Computed values

Q: What does AM05 give for tetragonal La6MgInC2 (P4/mmm)?
A: The ΔHf is -0.17 eV per atom.

Q: What does DFT (PBE) give for rhombohedral ordered AlP0.5As0.25Sb0.25 (R3m)?
A: The ΔHf is -0.42 eV per atom.

Q: What does MACE-MPA-0 (machine-learned potential) give for LiAlO2 (P41212)?
A: The ΔHf is -2.87 eV per atom.
As measured, LiAlO2 (P41212) has a formation enthalpy of -1190 kJ/mol (298 K, Kubaschewski's thermochemical tables).

Task: estimate the DFT (PBE) result for orthorhombic KScTi2O6 (Pmm2) (remark: doubtful: it includes the strain energy of another functional's geometry).
Answer: ΔHf -2.96 eV per atom

Task: estimate the PBE+U result for orthorhombic RbNiGaF6 (Imma).
Answer: ΔHf -2.82 eV per atom

Task: estimate the WC result for rhombohedral SnSi4CGe4 (R3m) (remark: doubtful: it includes the strain energy of another functional's geometry).
Answer: ΔHf 0.29 eV per atom

Q: What does revTPSS give for A15-type V3Ge (remark: doubtful: it includes the strain energy of another functional's geometry)?
A: The ΔHf is -0.42 eV per atom.
Experimentally, V3Ge (Pm-3n) has a formation enthalpy of -0.3659 eV/atom (cubic, 298 K).

Q: What does revPBE give for D019 Ti3Ga (P63/mmc) (remark: doubtful: it includes the strain energy of another functional's geometry)?
A: The ΔHf is -0.29 eV per atom.

Task: estimate the LAK result for trigonal PtCu2 (P-3m1) (remark: doubtful: it includes the strain energy of another functional's geometry).
Answer: ΔHf -0.10 eV per atom

Q: What does r²SCAN+rVV10 give for monoclinic MoReSe4 (Cm) (remark: doubtful: it includes the strain energy of another functional's geometry)?
A: The ΔHf is -0.45 eV per atom.

Q: What does DFT-LDA give for tetragonal ordered Zn0.5Hg0.5I2 (P-4m2) (remark: doubtful: it includes the strain energy of another functional's geometry)?
A: The ΔHf is -0.72 eV per atom.

Q: What does DFT (PBEsol) give for monoclinic ordered Al0.5Ga1.5O3 (Cm)?
A: The ΔHf is -2.26 eV per atom.

Q: What does DFT (PBE) give for LiBSe2 (R3m)?
A: The ΔHf is -0.30 eV per atom.

Task: estimate the DFT (PBE) result for trigonal ordered Ta0.5Nb0.5P (P3m1).
Answer: ΔHf -0.19 eV per atom

Q: What does PET-OMat-S (machine-learned potential) give for hexagonal Sb3NTe3 (P-62m)?
A: The ΔHf is 0.13 eV per atom.

Task: estimate the DFT (r2SCAN) result for TiTaCSi (R3m) (remark: doubtful: it includes the strain energy of another functional's geometry).
Answer: ΔHf -0.61 eV per atom

Q: What does vdW-DF-C09 give for tetragonal La2TiScO6 (P4/mmm) (remark: doubtful: it includes the strain energy of another functional's geometry)?
A: The ΔHf is -3.72 eV per atom.

Q: What does rVV10 give for monoclinic Al4B4N7P (Pm)?
A: The ΔHf is -0.81 eV per atom.

Task: estimate the DFT (PBE) result for tetragonal Ga2S2Te (I41md).
Answer: ΔHf -0.57 eV per atom

Q: What does rev-vdW-DF2 give for hexagonal NiSe (P63/mmc)?
A: The ΔHf is -0.27 eV per atom.
Experimentally, NiSe (phase not stated) has a formation enthalpy of -14.7 kcal/mol (precipitated).

Q: What does DFT-LDA give for CsKRuF6 (F-43m)?
A: The ΔHf is -2.49 eV per atom.

Q: What does WC give for rhombohedral ordered PbS0.75Se0.125Te0.125 (R-3m)?
A: The ΔHf is -0.59 eV per atom.

Task: estimate the DFT (PBEsol) result for SnSi5C6 (Cm).
Answer: ΔHf -0.03 eV per atom

Q: What does DFT (PBE) give for tetragonal LiBeAs (P4/nmm)?
A: The ΔHf is -0.49 eV per atom.

Q: What does PET-OMat-S (machine-learned potential) give for hexagonal Li6CoSb2 (P-62m)?
A: The ΔHf is -0.18 eV per atom.

Q: What does DFT (r2SCAN) give for trigonal V6AsN2 (P312) (remark: doubtful: it includes the strain energy of another functional's geometry)?
A: The ΔHf is -0.58 eV per atom.

Task: estimate the SevenNet-0 (machine-learned potential) result for monoclinic Si2GeO6 (C2).
Answer: ΔHf -2.43 eV per atom

Q: What does MACE-MPA-0 (machine-learned potential) give for hexagonal VSn2 (P6222)?
A: The ΔHf is 0.20 eV per atom.

Q: What does DFT (PBE) give for Co3NiAl4 (R3)?
A: The ΔHf is -0.48 eV per atom.

Task: estimate the PET-OMat-S (machine-learned potential) result for rhombohedral ordered Ge0.5Si5.5C (R3m).
Answer: ΔHf 0.25 eV per atom

Q: What does DFT (PBEsol) give for monoclinic ordered Hf0.25Ti0.75O2 (P2/m)?
A: The ΔHf is -3.24 eV per atom.

Q: What does DFT (PBEsol) give for orthorhombic CoAg3 (Cmmm)?
A: The ΔHf is 0.30 eV per atom.